DFT results

Task: estimate the r2SCAN result for Mn2B in I4/mcm (+1% biaxial strain in the (100) plane).
Answer: minimum optical phonon frequency ω_min at the Γ point (imaginary modes negative) 215.6 cm^-1

Task: estimate the HSE06 result for Ba1 Cd1 O2 in P3_121, trigonal.
Answer: c33 100.7 GPa, c44 19.75 GPa, Hill-averaged Poisson ratio 0.373, longitudinal wave velocity of the polycrystalline aggregate 4.178 km/s, vt (polycrystal) 1.882 km/s and θD from the mean sound velocity 234.4 K

Q: What does vdW-DF give for In1 N4 Sc1 Y2 in Cmmm, orthorhombic (under an applied pressure of 4 GPa)?
A: The average volume per atom is 13.8 Å3/atom.

Q: What does PET-OMAD-S (machine-learned potential) give for KLiMgS2 in I-4m2?
A: The E_form is -1.37 eV/atom.

Q: What does vdW-DF3-opt2 give for Ag1 C4 In1 N4 in P-43m, cubic (remark: doubtful)?
A: The CBM effective mass is 2.55 m_0.

Q: What does HISS give for Ge4 Mg1 O9 in C2, monoclinic?
A: The average volume per atom is 11.4 Å3/atom.

Task: estimate the HSE06 result for Al4 Pd1 Si1 in I4_1/amd, tetragonal.
Answer: theoretical band gap 0.00 eV

Q: What does PET-OMat-S (machine-learned potential) give for Mg4Mn4Si3Ge in I4mm (+1.5% uniaxial strain along [110], other dimensions held) (remark: not the ground state)?
A: The minimum optical phonon frequency ω_min at the Γ point (imaginary modes negative) is 109.5 cm^-1.

Task: estimate the r2SCAN result for Ga3 In1 P4 in R3m, rhombohedral.
Answer: ρ_calc 4.306 g cm⁻³, average distance from each atom to its closest neighbor 2.378 Å, unit-cell edge length a 3.932 Å, unit-cell parameter c 38.70 Å and ⟨dNN⟩ (P site, 4-fold coordination) 2.413 Å

Task: estimate the HSE06 result for Li3 Sb1 Se4 in I-42m, tetragonal.
Answer: highest zone-center phonon frequency of the computed cell 348.6 cm^-1

Task: estimate the HSE06 result for antiperovskite Ba3SnO in Pm-3m, cubic.
Answer: average volume per atom 32.6 Å3/atom
Experimentally, it has a volume of 32.34 Å³/atom (diffraction).

Task: estimate the r2SCAN result for ZrMo2O8 in C2/c (-1.6% uniaxial strain along [010]) (remark: without LO-TO splitting).
Answer: maximum zone-center phonon frequency (no LO-TO splitting) 1023 cm^-1

Q: What does r2SCAN give for epsilon-Ag3Sn in Pmmn (+1% biaxial strain in the (001) plane)?
A: The distance from silver to the furthest atom in its first coordination sphere is 3.042 Å and the strain perpendicular to the (001) plane is -1.146 %.

Q: What does r2SCAN give for N4 Nb1 Zr3 in Pm-3m, cubic (remark: without LO-TO splitting)?
A: The maximum zone-center phonon frequency (no LO-TO splitting) is 506 cm^-1.

Q: What does r2SCAN give for C1 Hf3 N3 Nb1 in Pm-3m, cubic (remark: without LO-TO splitting)?
A: The maximum zone-center phonon frequency (no LO-TO splitting) is 597 cm^-1.

Q: What does MACE-MPA-0 (machine-learned potential) give for F6 Os1 Pb1 in R-3, rhombohedral?
A: The minimum optical phonon frequency ω_min at the Γ point (imaginary modes negative) is 74.17 cm^-1.

Task: estimate the optB88-vdW result for Al1 In1 Sc1 in F-43m, cubic.
Answer: average volume per atom 23.3 Å3/atom

Q: What does HSE06+D3(BJ) give for S3 Se1 Sn1 V1 in P3m1, trigonal?
A: The magnetization M is 0.18 μB/atom.

Task: estimate the LDA result for Ca2 I1 N1 in P6_3/mmc, hexagonal (under an applied pressure of 1.5 GPa).
Answer: theoretical band gap 2.21 eV

Q: What does HSE06 give for Mg3BeS4 in R-3m?
A: The CBM effective mass is 0.36 m_0.

Q: What does HSE06 give for Ir1 Sc4 Zn3 in P4/mmm, tetragonal?
A: The E_form is -0.63 eV/atom.

Task: estimate the SevenNet-l3i5 (machine-learned potential) result for La1 O12 Ta2 Y4 in Cm, monoclinic.
Answer: vt (polycrystal) 3.033 km/s and θD from the mean sound velocity 418.0 K

Task: estimate the LDA result for Fe1 Ga2 in Fddd, orthorhombic.
Answer: average volume per atom 12.5 Å3/atom

Task: estimate the HSE06+D3(BJ) result for Hf2 Se7 Te1 Zr2 in Pm, monoclinic (remark: doubtful: it includes the strain energy of another functional's geometry).
Answer: E_form -1.45 eV/atom

Task: estimate the PBEsol result for Al1 As4 Ga1 In1 Y1 in Pm, monoclinic.
Answer: average volume per atom 26.4 Å3/atom

Task: estimate the LDA result for Cd1 Mg3 O4 in C2/m, monoclinic (remark: doubtful: it includes the strain energy of another functional's geometry).
Answer: E_form -2.60 eV/atom

Q: What does HISS give for Al1 B4 P5 in R3m, rhombohedral (remark: doubtful)?
A: The theoretical Eg (direct) is 2.468 eV.

Q: What does LDA give for Pb3SnSe4 in C2/m?
A: The highest zone-center phonon frequency of the computed cell is 146.9 cm^-1.

Q: What does r2SCAN give for Hf1 Mg3 N6 Ti2 in C2/m, monoclinic?
A: The E_form is -1.58 eV/atom.

Task: estimate the LDA result for MnInAl in Pmmm.
Answer: DOS within ~0.4 eV of EF 0.672 states/eV per atom and maximum atom-resolved spin moment 1.595 μ_B

Task: estimate the r2SCAN+D4 result for Al2 Ca2 Se5 in Ima2, orthorhombic (remark: without LO-TO splitting).
Answer: maximum zone-center phonon frequency (no LO-TO splitting) 373 cm^-1

Q: What does HSE06 give for B1 In3 N2 P2 in P-4m2, tetragonal (+1.5% isotropic strain within the (001) plane)?
A: The average volume per atom is 16.9 Å3/atom.